DFT results

- clinopyroxene CaZnGe₂O₆: r²SCAN, Reuss's bound at 300 K Reuss bulk modulus at 300 K by r2SCAN 98.1 GPa
- tetragonal Ba₃In₂O₆ [I4/mmm, tetragonal]: r²SCAN, Reuss's bound at 300 K Reuss bulk modulus at 300 K by r2SCAN 94.2 GPa
- tetragonal SrPtSi₃ [I4mm, tetragonal]: r²SCAN, Reuss's bound at 300 K Reuss bulk modulus at 300 K by r2SCAN 100.6 GPa
- monoclinic Ba₄Nb₂₅O₄₀ [P2/m, monoclinic]: r²SCAN, Reuss's bound at 300 K Reuss bulk modulus at 300 K by r2SCAN 175.9 GPa
- antiperovskite La₃InO [Pm3̄m, cubic]: r²SCAN+rVV10, Reuss's bound at 300 K Reuss bulk modulus at 300 K by r2SCAN 69.6 GPa
- orthorhombic FePO₄ [Cmcm, orthorhombic]: r²SCAN, Reuss's bound at 300 K Reuss bulk modulus at 300 K by r2SCAN 96.2 GPa [experimental value: bulk modulus 104 GPa (high-pressure neutron powder diffraction)]
- hexagonal LaPt₄B [P6/mmm, hexagonal]: r²SCAN, Reuss's bound at 300 K Reuss bulk modulus at 300 K by r2SCAN 181.9 GPa
- orthorhombic Y₃GaO₆ [Cmc2₁, orthorhombic]: r²SCAN, Reuss's bound at 300 K Reuss bulk modulus at 300 K by r2SCAN 142.8 GPa
- tetragonal ZrZnGa₂ [P4/mmm, tetragonal]: r²SCAN, Reuss's bound at 300 K Reuss bulk modulus at 300 K by r2SCAN 106.1 GPa
- rhombohedral TiV₂C₂ [R3̄m, rhombohedral]: r²SCAN, Reuss's bound at 300 K Reuss bulk modulus at 300 K by r2SCAN 227.3 GPa
- WC-type HfS [P6̄m2, hexagonal]: r²SCAN, Reuss's bound at 300 K Reuss bulk modulus at 300 K by r2SCAN 154.6 GPa
- Ti4Ta2C5 [C2/m]: r²SCAN, Reuss's bound at 300 K Reuss bulk modulus at 300 K by r2SCAN 221.9 GPa